Measurements on bulk GeO2 (rutile, P42/mnm) find a band gap of 4.68 eV (10 K, optical absorption). Calculations on the (100) surface of rutile GeO₂ (4.4 Å film) with HSE06@PBE yield a calculated smallest direct gap of 4.441 eV.
With SevenNet-l3i5 (machine-learned potential), we obtain for neutral V_O (site 6 of 6) in Mg₂CdZn₃O₆ [Cm, no. 8] (24-atom cell, from the pure elements) a formation energy of 4.63 eV.
With DFT (PBE), we obtain for Te_Br in AuBr [Fddd, no. 70] (under +2% of biaxial strain in the (110) plane, 1 in 16) a net spin moment of the cell of 1 μB and a largest spin moment on one atom of 0.279 μB.
With SevenNet-0 (machine-learned potential), we obtain for a neutral Ti vacancy in ZrTiC2 [R-3m] (28-atom cell, from the pure elements) a formation energy of 7.73 eV.